Computed values

Formula, Space group, System, Method, Remark, Result, expt.
hexagonal GaTe, P63/mmc, "sheet, 2 layers", PBE+D3(BJ), -, cleavage energy 0.31 J/m2, -
Ti3HfO8, P2/m, "titanium-site vanadium (site 1 of 2), 1 in every 6 substituted", PBE, -, largest spin moment on one atom 1.074 μB, -
In4AsP3, P-43m, -, PET-OMat-S (machine-learned potential), -, Vickers hardness (empirical estimate) 4.507 GPa; longitudinal speed of sound in a polycrystal 4.454 km/s; transverse speed of sound in a polycrystal 2.498 km/s; elastic Debye temperature 275.2 K, -
chalcopyrite InAgSe2, I-42d, -, PET-OMat-S (machine-learned potential), -, volume 29.0 Å³/atom, volume 27.27 Å³/atom (diffraction)
ScYN2, P4/mmm, -, AM05, doubtful: it includes the strain energy of another functional's geometry, formation energy -2.00 eV/atom, -
SnSi5C6, Cm, -, PBEsol, -, calculated widest gap near the Fermi level 0.810 eV; calculated gap between filled and empty levels 0.810 eV, -
Li6TeO6, R-3, -, PBE, -, lattice constant a 8.143 Å; lattice constant c 7.226 Å; density 3.184 g/cm³; mean distance to the nearest neighbour 1.943 Å; shortest distance between two atoms 1.941 Å, "a = 7.92, c = 6.964 Å (diffraction)"
SnPtSSe3, P3m1, "P substituting for Se (site 1 of 3), 1 in 12", PBE+D3(BJ), -, lattice constant a 3.776 Å; lattice constant c 10.37 Å; mean distance from the doped site to its 3 nearest neighbours 2.393 Å; change in volume per atom -2.195 %, -
SnGe3Si2N8, Pm, "In_Si (site 1 of 2), 1 in every 4 substituted", rSCAN, doubtful: it includes the strain energy of another functional's geometry, substitution energy 4.41 eV, -
AlGa2P3, P3m1, "(11-20) facet, film thickness 7.7 Å", PBEsol, -, surface energy 0.90 J/m2, -
Ni2RbCsCl6, P-6m2, -, r2SCAN+rVV10, -, magnetic moment 0.40 μB/atom, -
Hg2ZnTe3, C2, "neutral Li interstitial, 24-atom cell, from the pure elements", r2SCAN+rVV10+SOC, doubtful: it includes the strain energy of another functional's geometry, formation energy -0.45 eV, -
scheelite-type CaSeO4, -, "(001) facet, film thickness 8.7 Å", PBE, -, electron affinity 4.65 eV, -
Zn2AgAu, Fm-3m, "(110) facet, film thickness 8.8 Å", PBEsol, -, work function 4.83 eV, -
Al2Mo3Ti3C4, P3m1, "Nb_Mo (site 3 of 3), 1 in every 12 substituted", PBE, -, lattice constant a 3.028 Å; lattice constant c 18.68 Å; mean distance from the doped site to its 3 nearest neighbours 2.156 Å; change in volume per atom 0.434 %, -
Ni2Pt3CoFe2, R3m, -, PBE, -, formation energy -0.03 eV/atom, -
Ga2InAlO6, R3, -, MACE-MPA-0 (machine-learned potential), -, elastic Debye temperature 571.5 K, -
Ti3N2O3, Cm, "Nb_Ti (site 5 of 6), 16.7% Nb-doped", PBE, doubtful, net spin moment of the cell 0.273 μB; largest spin moment on one atom 0.071 μB, -
AlNbTiC, P-3m1, -, r²SCAN, -, lattice constant a 3.079 Å; lattice constant c 13.86 Å, -
TiHfCN, P3m1, -, PBEsol, -, density of states within about 0.4 eV of the Fermi level 0.376 states/eV per atom, -
L12 PtFe3, Pm-3m, "(111) facet, film thickness 8.5 Å", LDA, -, work function 5.28 eV, -
SiC, P3m1, "B_C (site 3 of 5), 1 in every 20 substituted", r2SCAN+D3(BJ), -, calculated widest gap near the Fermi level 1.479 eV; calculated gap between filled and empty levels 0.000 eV, "undoped SiC (4H, P63mc): band gap 3.26 eV (below 5 K)"
SnSi11, Cm, "Ga_Si (site 1 of 11), 9.09% Ga-doped", PBEsol, -, calculated gap between filled and empty levels 0.000 eV, -
Pd2CoTi3Ge3, Amm2, "(010) facet, film thickness 5.7 Å", r²SCAN, -, calculated band gap 0.00 eV, -
AlTaO4, Pbcn, "(010) surface, 5.6 Å film", PBE0@PBE, -, ionization potential 9.16 eV, -
Pb3SrS2Se2, R-3m, "Ba_Sr, 1 in every 4 substituted", PBE, -, substitution energy 0.14 eV, -
Ti4HfS5Se5, P3m1, -, r2SCAN+D3(BJ), doubtful, density of states within about 0.4 eV of the Fermi level 0.175 states/eV per atom, -
γ-brass Cd8Au5, -, "neutral Au_i, 26-atom supercell", r2SCAN+D3(BJ), doubtful, density of states within about 0.4 eV of the Fermi level 0.205 states/eV per atom, -
TaWSe4, C2/m, "sheet, 2 layers", PBE+D3(BJ), -, density of states within about 0.2 eV of the Fermi level 0.540 states/eV per atom, -
PtHfSi, Pnma, "(001) facet, film thickness 18.7 Å", MACE-MPA-0 (machine-learned potential), -, surface energy 2.09 J/m2, -
Mg3H2Cl4, -, "(100) film, about 7 Å thick (on the ordered crystal's own axes), with I for the outermost Cl", HSE06@PBE, -, calculated smallest direct gap 3.375 eV, -
VOCl, Pmmn, "neutral Vac_V, +1.5% biaxial strain in the (001) plane, 24-atom supercell", rVV10, -, calculated gap between filled and empty levels 0.000 eV, -